Within MS2, Pb4GeSeTe4 (R3m) (remark: doubtful: it includes the strain energy of another functional's geometry) is found to have a ΔHf of -0.3 eV/atom.
Within GGA-PBEsol, a neutral O vacancy in tetragonal YOCl (P4/nmm) (24-atom cell, from the pure elements) (remark: doubtful: it includes the strain energy of another functional's geometry) is found to have a formation energy E_f of 6.7 eV.
In experiments on Mn3CuN (tetragonal, P4/mmm), the ordered moment is 2.85 μB (for Mn, Mn I and II sites, approximate). manganese copper nitride (R-3m) was studied in AM05 (remark: not the ground state), where its N(E) within ~0.4 eV of EF equals 1.165 states/eV per atom, its spin polarization near the Fermi level equals -5.64 % and its largest local spin magnetic moment μ_spin equals 1.674 μ_B.
The (10-10) surface of NaSrP (P-62m) (20.0 Å film) was studied in GGA-PBE, where its conduction band minimum below the vacuum level equals 2.1 eV.
Experiment gives SiC (F-43m) a band gap of 2.4 eV (cubic 3C zincblende). Within HSE06 hybrid DFT, 3C-silicon carbide (F-43m) is found to have a calculated energy gap of 2.3 eV.
Ag_Si in beta-cristobalite silicon dioxide (I-42d) (substitution level 1/8) was studied in LAK, where its net spin magnetisation per cell equals 3 μ_B and its largest local spin magnetic moment μ_spin equals 0.809 μ_B.
Within GGA-PBEsol, the (11-20) surface of PtSeTe (P3m1) (5.9 Å film) is found to have a γ_surf of 0.9 J/m².
Within r2SCAN meta-GGA, a neutral P vacancy in Ca3PI3 (I4132) (28-atom cell) is found to have a mean radial shift ⟨Δr⟩ of the defect's first neighbours (negative if inward) of 0.097 Å and a maximum host-atom displacement Δr_max of 0.099 Å.
a TaTiSi2(11-20) slab (P-6m2) (slab thickness = 5.8 Å) was studied in GGA-PBEsol, where its N(E) within ~0.2 eV of EF equals 0.775 states/eV per atom.
Within GGA-PBEsol, a neutral P vacancy in K3P (P63/mmc) (24-atom cell) (remark: doubtful) is found to have a net spin magnetisation per cell of 0.222 μ_B and a largest local spin magnetic moment μ_spin of 0.005 μ_B.
TiZr2HfO8 (Amm2) was studied in r2SCAN meta-GGA (remark: doubtful), where its average electron effective mass equals 2.64 mₑ.
Within r2SCAN meta-GGA, a slab model of the (11-20) surface of ordered InP0.5Sb0.5 (around 8 Å in thickness, indices relative to the ordered structure's axes) is found to have a calculated energy gap of 0.0 eV.